Simulation summary

triclinic (C$_2$H$_2$NCl$_3$)(Cl$_2$) (space group P$\bar{1}$) by r2SCAN+D4 -> heat of formation -0.17 eV per atom
cubic Cs$_2$GaMoF$_6$ (space group Fm$\bar{3}$m) by r2SCAN+U -> calculated E$_g$ 4.33 eV
tetragonal Fr$_2$AuBr$_5$ (space group P4/mmm) by DFT (r2SCAN) -> volume per atom 40.2 Å³ per atom
orthorhombic nitrate radical (space group Fmmm), non-spin-polarized by r2SCAN+D4 -> heat of formation 0.08 eV per atom
monoclinic Cs$_3$ScCl$_6$ (space group P2$_1$/c) by r2SCAN+rVV10 -> volumetric mass density 3.10 g/cm3, E$_{compound}$ − E$_{competing}$ phases 36 meV per atom, cohesive energy of the solid 3.90 eV per atom
rhombohedral Ag$_2$RuNbO$_6$ (space group R3) by DFT (r2SCAN) -> total magnetic moment per atom 0.00 μB per atom
monoclinic W$_2$Mo$_2$O$_{11}$Cl$_2$ (space group C2) by r2SCAN+rVV10 -> volume per atom 15.5 Å³ per atom
rhombohedral Li$_3$SF (space group R$\bar{3}$c) by DFT (r2SCAN) -> total magnetic moment per atom 0.00 μB per atom
NaAgIn2S4 (space group R-3m) by r2SCAN+rVV10 -> volume per atom 20.1 Å³ per atom
hexagonal CsCrF$_4$ (space group P$\bar{6}$2m) by r2SCAN+rVV10 -> calculated E$_g$ 2.77 eV
KBe4AsSe3 (space group Amm2) by rev-vdW-DF2 -> volumetric mass density 3.34 g/cm3, E$_{compound}$ − E$_{competing}$ phases 54 meV per atom
hexagonal Ir$_2$TaGa (space group P6$_3$/mmc) by DFT (PBE) -> volume per atom 16.2 Å³ per atom
rhombohedral K$_2$Mn$_3$F$_{12}$ (space group R$\bar{3}$m), transition: Curie by r2SCAN+U fit to orders -> Curie–Weiss temperature Θ$_{CW}$ from exchange parameters fitted to magnetic orderings 342 K, magnon bandwidth from energy mapping 99 meV
monoclinic K$_3$CaHP$_2$O$_8$ (space group C2/m) by DFT (r2SCAN) -> heat of formation -2.55 eV per atom
P4Se5S (space group Cm) by hybrid DFT (HSE06) -> calculated direct band gap 1.88 eV
ReBr2Cl2 (space group Fdd2) by hybrid DFT (HSE06) -> calculated E$_g$ 2.11 eV
triclinic Rb$_5$Nb$_4$VO$_{15}$ (space group P1) by DFT (r2SCAN) -> heat of formation -2.65 eV per atom
orthorhombic CsCoO$_2$ (space group P2$_1$2$_1$2$_1$), transition: Néel by PBE force theorem, mean field -> mean-field Néel temperature from the magnetic force theorem 768 K
trigonal BaPb$_2$NiO$_6$ (space group P$\bar{3}$1m) by DFT (PBE) -> calculated direct band gap 0.46 eV
monoclinic Na$_3$CuMn$_2$Te$_4$ (space group Cm) by DFT (r2SCAN) -> volume per atom 28.2 Å³ per atom
orthorhombic MoCoSi (space group Cmcm) by DFT (PBE) -> heat of formation -0.49 eV per atom
cubic CsInBr$_3$ (space group Fm$\bar{3}$m) by r2SCAN+rVV10 -> calculated E$_g$ 0.74 eV
monoclinic K$_3$TaMn$_2$P$_4$ (space group Cm) by a study of an altermagnet's splitting in HSE06 (with r2SCAN+rVV10's k-mesh correction) -> HSE06-calculated average altermagnetic (AM) splitting of opposite-spin bands 0.392 eV
chalcopyrite silver gallium sulfide by DFT (PBE) -> volume per atom 22.1 Å³ per atom; vs experiment: volume 21.15 Å³/atom (diffraction)
tetragonal SrZn(CN$_2$)$_2$ (space group I$\bar{4}$2d) by DFT (r2SCAN) -> volume per atom 13.7 Å³ per atom
monoclinic FeVMoO$_7$ (space group Pm) by DFT (PBE) -> volume per atom 33.4 Å³ per atom; vs experiment: FeVMoO7 (P-1): volume 14.30 Å³/atom (153 K, diffraction)
trigonal NH$_4$Sn$_2$I$_5$ (space group P31m) by hybrid DFT (HSE06) -> calculated E$_g$ 1.83 eV
orthorhombic Ti2ZnB2 (space group Cmmm, no. 65) by DFT (r2SCAN) -> heat of formation -0.77 eV per atom
Zr2HgS (space group R-3m) by DFT (r2SCAN) -> shear modulus of elasticity 50 GPa, Young modulus 131 GPa
tetragonal Tb$_2$Ti$_2$O$_5$S$_2$ (space group I4/mmm) by DFT (r2SCAN) (remark: 4f moments left out) -> total magnetic moment per atom 0.00 μB per atom
Li3FeO4 (space group C2/c) by r2SCAN+U -> volumetric mass density 3.58 g/cm3, E$_{compound}$ − E$_{competing}$ phases 7 meV per atom
tetragonal CaCrN (space group P4$_2$/mmc) by DFT (r2SCAN) -> heat of formation -0.66 eV per atom